Within revTPSS, sodium trihydrogen selenite (space group P2_1/c) is found to have a mean atomic volume of 12.8 Å³ per atom.
Within PET-OMATPES (a learned potential that was trained on r²SCAN), at its own relaxed structure and not DFT's, β-sodium ferrite is found to have a mean atomic volume of 13.6 Å³ per atom. In the lab, it shows a volume of 13.60 Å³/atom (diffraction).
Within DFT-LDA, palladium iodate (space group Pbca) is found to have a mean atomic volume of 13.3 Å³ per atom. Experiment gives Pd(IO3)2 (Pbca) a volume of 14.76 Å³/atom (293 K, diffraction).
LiEuPSe4 (space group Ama2) was studied in GGA-PBE, where its mean atomic volume equals 26.2 Å³ per atom.
zircon dysprosium vanadate was studied in PBE0, where its mean atomic volume equals 13.2 Å³ per atom. In the lab, DyVO4 (I41/amd) shows a volume of 13.34 Å³/atom (diffraction).
Within SCAN, rutile MnF2 (space group P42/mnm) is found to have a mean atomic volume of 12.9 Å³ per atom. In the lab, it shows a volume of 13.10 Å³/atom (diffraction).
Within rVV10, NaCl-type ytterbium telluride is found to have a mean atomic volume of 31.4 Å³ per atom. In the lab, it shows a volume of 32.31 Å³/atom (diffraction).
omeiite (OsAs2) (space group Pnnm) was studied in SCAN, where its mean atomic volume equals 16.8 Å³ per atom. Experimentally, it has a volume of 16.66 Å³/atom (298 K, diffraction).
L21 Ni2HfGa was studied in PBE0, where its mean atomic volume equals 13.8 Å³ per atom. Experimentally, it has a volume of 13.81 Å³/atom (diffraction).
MnP-type palladium monogermanide (space group Pnma) was studied in PET-MAD (a learned potential that was trained on r²SCAN), at its own relaxed structure and not DFT's, where its mean atomic volume equals 16.2 Å³ per atom. As measured, it has a volume of 15.75 Å³/atom (diffraction).
Within MACE-MPA-0 (a learned potential that was trained on PBE), at its own relaxed structure and not DFT's, Sc5Sn3 (space group P63/mcm) is found to have a mean atomic volume of 23.6 Å³ per atom. In the lab, it shows a volume of 22.85 Å³/atom (diffraction).
cubic strontium fluoride (space group Fm-3m) was studied in optB88-vdW, where its mean atomic volume equals 16.4 Å³ per atom. Measurements on it find a volume of 15.54 Å³/atom (diffraction).
Ta5Ge3 (space group I4/mcm) was studied in r²SCAN+rVV10, where its mean atomic volume equals 16.4 Å³ per atom.
Within r²SCAN0, filled skutterudite PrFe4P12 is found to have a mean atomic volume of 13.7 Å³ per atom. Experimentally, it has a volume of 14.03 Å³/atom (diffraction).
Within HSEsol, tetragonal sodium thioantimonate is found to have a mean atomic volume of 22.7 Å³ per atom. As measured, it has a volume of 23.39 Å³/atom (diffraction).
Within optB86b-vdW, face-centered cubic gold is found to have a mean atomic volume of 17.5 Å³ per atom. Experimentally, it has a volume of 16.96 Å³/atom (diffraction).
Within AM05, klockmannite CuSe (space group P63/mmc) is found to have a mean atomic volume of 19.5 Å³ per atom. In the lab, it shows a volume of 19.31 Å³/atom (diffraction).
tetragonal cesium superoxide was studied in GGA-PBEsol, where its mean atomic volume equals 22.3 Å³ per atom. When it is measured, the volume is 24.55 Å³/atom (diffraction).
Within r²SCAN+rVV10, C15 PrPt2 is found to have a mean atomic volume of 19.4 Å³ per atom. In the lab, PrPt2 (Fd-3m) shows a volume of 19.09 Å³/atom (diffraction).
sillenite Bi12GeO20 was studied in HSE06+D3, where its mean atomic volume equals 15.3 Å³ per atom. Experiment gives Bi12GeO20 (I23) a volume of 15.82 Å³/atom (diffraction).
Within GGA-PBEsol, TbInO3 (space group P63cm) is found to have a mean atomic volume of 14.0 Å³ per atom. Experimentally, it has a volume of 14.14 Å³/atom (273 K, diffraction).
K2Hg3Sn2S8 (space group Aea2) was studied in PBE+D3, where its mean atomic volume equals 27.2 Å³ per atom. Measurements on it find a volume of 27.20 Å³/atom (293 K, diffraction).
Within revPBE, beta-CdTeO3 (space group Pnma) is found to have a mean atomic volume of 16.8 Å³ per atom. Measurements on it find a volume of 14.95 Å³/atom (293 K, diffraction).
scheelite-type strontium molybdate (space group I4_1/a) was studied in r²SCAN+rVV10, where its mean atomic volume equals 14.4 Å³ per atom. Experiment gives it a volume of 14.64 Å³/atom (298 K, diffraction).